PET-OMat-S (machine-learned potential) predicts that BePb2Sn3Te6 in C2/m has a lowest ω_opt(Γ) (< 0 if imaginary) of -242.0 cm^-1. r²SCANh gives GaIn5As6 in P31m a calculated energy band gap of 0.58 eV. HSE12s predicts that Bi2Ba2O2TeS2 in C2/m has a Θ_D (elastic) of 191.5 K. HSE06 gives Ti3TaNb2Mo3Al3 in Cmm2 a near-Fermi-level density of states (DOS, window half-width ≈ 0.4 eV) of 0.375 states/eV per atom, a G_H of 87.92 GPa, an E_VRH of 224.4 GPa, a max. Γ phonon freq. (computed cell) of 332.6 cm^-1, a VRH Poisson's ratio of 0.276 and a polycrystalline longitudinal sound velocity of 6.171 km/s. LDA predicts that Pt3Cu in I4/mmm (remark: doubtful: it includes the strain energy of another functional's geometry) has an energy per atom referenced to the Cmmm structure of 40.71 meV/atom. r²SCAN+D3(BJ)-ATM gives ordered CuIn0.5Al0.5Se1.5S0.5 in P1 an atomic volume of 21.9 Å³/atom. mTASK gives PbCu2Cl6 in R3 a near-Fermi-level density of states (DOS, window half-width ≈ 0.2 eV) of 0.609 states/eV per atom. r²SCAN predicts that CoFe5 in Cmmm has a lowest ω_opt(Γ) (< 0 if imaginary) of 175.6 cm^-1. rVV10 predicts that SnSe (tin(II) selenide) in P3m1 (-2.4% biaxial strain in the (0001) plane) (remark: doubtful: it relaxed to a cell whose proportions differ from the given one's by over 8%) has an atomic volume of 30.2 Å³/atom. Experimentally, unstrained SnSe (Fm-3m) has a volume of 27.27 Å³/atom (diffraction). optPBE-vdW gives MgCdSe2 in Pc an atomic volume of 27.3 Å³/atom. MACE-MPA-0 (machine-learned potential) predicts that Sr2NiAl2Ga in P-6m2 has an atomic volume of 25.5 Å³/atom. r²SCAN+D3(BJ)-ATM gives Y2AlN3 in Immm (+2.4% biaxial strain in the (010) plane, other dimensions held) (remark: without LO-TO splitting) a highest-frequency Γ mode without LO–TO splitting of 559 cm^-1. HSE06 predicts that ordered AgAlS0.5Te0.5Se in C2 has a max. Γ phonon freq. (computed cell) of 412.8 cm^-1 and a mixing energy relative to Ag2Al2STe3 and Ag2Al2SSe3 in the C2 structure of 5.975 meV/atom. HSE06 gives KCl in P63/mmc a lowest ω_opt(Γ) (< 0 if imaginary) of 61.45 cm^-1. r²SCAN+SOC predicts that Sr2Au2ZnSi5 in Amm2 (+0.5% uniaxial strain along [100]) has a near-Fermi-level density of states (DOS, window half-width ≈ 0.2 eV) of 0.344 states/eV per atom, an E_strain of 0.088 meV/atom and a uniaxial stress (tension positive) of 0.377 GPa. r²SCAN gives SnTlCsCl5Br in Imm2 (remark: without LO-TO splitting) a highest-frequency Γ mode without LO–TO splitting of 300 cm^-1. HSE06 gives AlCu2Pt in P2/m a calculated energy band gap of 0.00 eV. PBEsol+DMFT gives C49 TiSi2 in Cmcm (+2% biaxial strain in the (100) plane) a calculated energy band gap of 0.00 eV. In the lab, unstrained TiSi2 (C49, Cmcm) shows a band gap of 0 eV (metallic, no gap). HSE06 gives AlFeMnW in F-43m (-1% biaxial strain in the (001) plane) (remark: without LO-TO splitting) a highest-frequency Γ mode without LO–TO splitting of 379 cm^-1. r²SCAN gives GaSc2P in Cmcm (+0.5% biaxial strain in the (001) plane) a lowest ω_opt(Γ) (< 0 if imaginary) of 81.44 cm^-1. r²SCAN gives Cs2PoCl6 in Fm-3m an atomic volume of 33.6 Å³/atom. MACE-MPA-0 (machine-learned potential) predicts that CuPtW in P4/nmm (-2% biaxial strain in the (110) plane) has an E_strain of 9.158 meV/atom and a half-trace of the in-plane stress tensor (compression negative) of -5.101 GPa. r²SCAN predicts that Mg6NPAs2 in Fm-3m has a conduction-band effective mass of 0.10 m_0. HSE06 gives PbHgS2 in P-4m2 (at 2 GPa) a lowest ω_opt(Γ) (< 0 if imaginary) of 10.55 cm^-1. GGA-PBEsol predicts that ordered Ag2AuTa0.5Nb0.5Se3.5S0.5 in Pm has a conduction-band effective mass of 0.34 m_0. HISS+SOC predicts that BeCd2ZnTe4 in R3m has a calculated energy band gap of 1.93 eV. N12-SX gives AlMgZr2 in Cmmm (on the lattice of Zr2ZnAl) a calculated energy band gap of 0.00 eV. r²SCAN+SOC gives Ti3MoC4 in I4/mmm a calculated energy band gap of 0.00 eV. r²SCAN predicts that InHBr in C2/m has an atomic volume of 32.8 Å³/atom. r²SCAN gives Mg2SnO4 (magnesium orthostannate) in Pbam a calculated energy band gap of 3.74 eV. HSE06 predicts that Ag2CaSi2 in I4/mmm has a calculated energy band gap of 0.00 eV. LDA predicts that Al3Ni2Ti in P-3m1 has a ΔE_f of -0.54 eV/atom.